Simulation summary

* hafnium trisulphide (HfS3) (space group P21/m), lutetium substituting for hafnium (Lu_Hf), 1 in 8: vdW-DF-cx computed widest gap in the density of states around EF 0.993 eV, computed HOMO-LUMO gap 0.000 eV; vs experiment: undoped HfS3 (monoclinic P2_1/m, P21/m): band gap 2.45 eV (single crystal, UV-VIS absorption)
* CaH2O2 (space group P-3m1), neutral Ca vacancy, 45-atom cell: r2SCAN computed widest gap in the density of states around EF 4.881 eV, computed HOMO-LUMO gap 0.018 eV
* Hf3S5Te (space group P31m), neutral sulfur-on-tellurium antisite defect (S_Te), 54-atom cell: DD-RSH-CAM computed widest gap in the density of states around EF 1.615 eV, computed HOMO-LUMO gap 1.615 eV
* titanite-type AlCaSiO4F, indium substituting for silicon (In_Si), 1 in 4: HSE06 computed widest gap in the density of states around EF 4.322 eV, computed HOMO-LUMO gap 1.613 eV, net μ_spin per cell 1 μB, largest local magnetic moment (spin contribution) 0.443 μB
* MnHgF6 (space group R-3): DD-r2SCANH computed widest gap in the density of states around EF 5.718 eV, computed HOMO-LUMO gap 5.718 eV, largest local magnetic moment (spin contribution) 2.717 μB
* Zn4Cd2MgO7 (space group Cm), neutral zinc-on-cadmium antisite defect (Zn_Cd) (site 1 of 2), 42-atom cell: PBEsol computed widest gap in the density of states around EF 0.621 eV, computed HOMO-LUMO gap 0.621 eV
* Al2In5PAs6 (space group Imm2), neutral arsenic vacancy (V_As) (site 1 of 6), 28-atom cell: HSE06 computed widest gap in the density of states around EF 0.544 eV, computed HOMO-LUMO gap 0.000 eV
* Zn2HgSSe2 (space group I-4m2), neutral native sulfur interstitial (S_i), 30-atom cell: HSE06 computed widest gap in the density of states around EF 1.581 eV, computed HOMO-LUMO gap 1.581 eV
* Li2CsH3O3 (space group P21/m), phosphorus substituting for oxygen (P_O) (site 2 of 3), 8.33% P: r2SCAN+D3(BJ) computed widest gap in the density of states around EF 2.441 eV, computed HOMO-LUMO gap 0.956 eV
* AgNaC2 (space group P4/mmm), neutral native silver interstitial (Ag_i), 32-atom cell: RS-DDH computed widest gap in the density of states around EF 1.192 eV, computed HOMO-LUMO gap 0.000 eV
* chalcopyrite AgGaSe2 (space group I-42d), Te substituting for Se, 1 in 16: r2SCAN0 computed widest gap in the density of states around EF 2.238 eV, computed HOMO-LUMO gap 2.238 eV; vs experiment: undoped AgGaSe2 (I-42d): band gap 1.7 eV (optical absorption edge)
* K2RbSbBr6 (space group R3), iodine substituting for bromine (I_Br) (site 2 of 2), 1 in 18: vdW-DF-cx computed widest gap in the density of states around EF 3.092 eV, computed HOMO-LUMO gap 3.092 eV